Computed values

compound, space group, case, method, remark, result, measured
USbTe, P4/nmm, "(100) surface, 10.6 Å film", DFT-LDA, -, total magnetic moment per atom 0.85 Bohr magnetons per atom, -
hexagonal vanadium monosulfide(11-20) surface, "P-6m2, #187", 6.2 Å film, r²SCAN, doubtful, N(E) within ~0.2 eV of EF 0.395 states/eV per atom; spin polarization ratio near the Fermi energy 5.18 %; maximum local spin moment 2.013 μB, -
monoclinic Au3Ag2Sn2, "C2/m, #12", "Cd_Ag center, 1 in 8", r²SCAN, -, N(E) within ~0.4 eV of EF 0.312 states/eV per atom, -
triclinic Mo4SSe3Te4, "P1, #1", "V_Mo (q = 0) center (next to 2 S, 2 Se and 2 Te), 24-atom cell", r2SCAN+rVV10, -, mean radial shift ⟨Δr⟩ of the defect's first neighbours (negative if inward) 0.024 Å; maximum displacement of a host atom from its unrelaxed position 0.516 Å, -
monoclinic mercury(II) oxide, "C2/c, #15", -, HSEsol, -, calculated electronic band gap 2.23 eV, HgO (Pnma): band gap = 2.2 eV (at an unstated temperature)
rhombohedral MgCd2Zn2Se5(11-20) surface, "R3m, #160", 8.3 Å film, r²SCAN, -, electron affinity 3.87 eV, -
hexagonal sodium peroxide, "P63/mmc, #194", -, HSE, -, calculated max. energy gap near EF 3.891 eV; calculated E_gap (HOMO-LUMO) 3.891 eV, -
In3Al2AsSb4, Imm2, "neutral Al vacancy (next to 2 As and 2 Sb), 30-atom cell, from the pure elements", DFT-LDA, doubtful: it includes the strain energy of another functional's geometry, defect formation energy 3.07 eV, -
tetragonal TaPd, "P4/nmm, #129", "Zr_Ta center, 1 in 16", GGA-PBEsol, -, substitutional energy -0.57 eV, -
tetragonal RhCo4Ga5, "P4/mmm, #123", "V_Ga (q = 0) center (site 3 of 3), 40-atom cell", r²SCAN, doubtful, mean radial shift ⟨Δr⟩ of the defect's first neighbours (negative if inward) -0.020 Å; maximum displacement of a host atom from its unrelaxed position 0.116 Å, -
hexagonal YAuSi, "P-6m2, #187", "V_Au (q = 0) center, 36-atom cell, from the pure elements", r²SCAN, -, defect formation energy 2.33 eV, -
hexagonal MgSc6Sn, "P-6m2, #187", -, GGA-PBEsol, -, calculated electronic band gap 0.00 eV, -
orthorhombic Zr2AuC(100) surface, "Cmcm, #63", 6.5 Å film, HSE, doubtful: it includes the strain energy of another functional's geometry, surface energy 2.23 J/m², -
tetragonal LaYMo2O8, "I-4m2, #119", -, AM05, -, N(E) within ~0.4 eV of EF 0.554 states/eV per atom; spin polarization ratio near the Fermi energy 53.00 %; maximum local spin moment 0.707 μB, -
tetragonal YbGa2Al2, "I4/mmm, #139", -, HSE, -, calculated electronic band gap 0.00 eV, -
Y8SnSb3Te4, R-3m, -, MACE-MPA-0 (machine-learned potential), -, formation energy per atom -1.26 eV/atom, -